| Crystal | Space group | System | experiment | Functional | Remark | Result |
|---|---|---|---|---|---|---|
| Sc2CS | P3m1 | - | - | GW (G0W0 from PBE) | - | computed VBM–CBM gap 2.07 eV |
| ScGe2SbTe5 | P3m1, no. 156 | -2% biaxial strain parallel to (0001) | - | DFT (LDA) | - | computed minimum vertical band gap 0.436 eV |
| Ge2SbAsTe5 | P3m1, no. 156 | +1.5% equibiaxial strain in (0001), other strain components zero | - | rev-vdW-DF2 | doubtful: the gap is so narrow that the bands may be inverted | hole conductivity effective mass (directional harmonic mean) 0.065 m₀ |
| pre-perovskite PbTiO3 | I4/m | +2.25% biaxial strain in the (001) plane | unstrained PbTiO3 (I4/m): volume = 14.65 Å³/atom (293 K, diffraction) | DFT-PBEsol | - | cell volume per atom 15.0 Å³/atom |
| Ge3C | P-4m2, no. 115 | [100] axis strained uniaxially by +2% | - | GFN1-xTB (tight binding) | - | density of states within about 0.2 eV of the Fermi energy 0.069 states/eV per atom; energy difference ΔE with respect to the unstrained lattice 2.786 meV per atom; uniaxial tensile stress (negative in compression) 2.379 GPa |
| GaBP2 | P-4m2 | at 15 GPa | - | hybrid DFT (HSE06) | doubtful: the step to a band edge, which was taken from another method's bands, may not hold here | computed VBM–CBM gap 0.63 eV |
| W3Mo5 | C2 | -1.2% biaxial strain in the (001) plane | - | DFT (r2SCAN) | - | maximum first-shell W–neighbour separation r_max 2.769 Å; ε_⊥ (normal to the (001) plane) 1.046 % |
| HfSiO4 (hafnium(IV) silicate) | Cmmm, no. 65 | - | HfSiO4 (zircon type (hafnon), I41/amd): density = 6.97 g/cm³ (synthetic) | DFT-PBE | - | a 6.371 Å; cell length b 6.563 Å; c-axis lattice parameter 2.971 Å; calculated density 7.232 g/cm^3; nearest-neighbor distance averaged over all atoms 1.862 Å |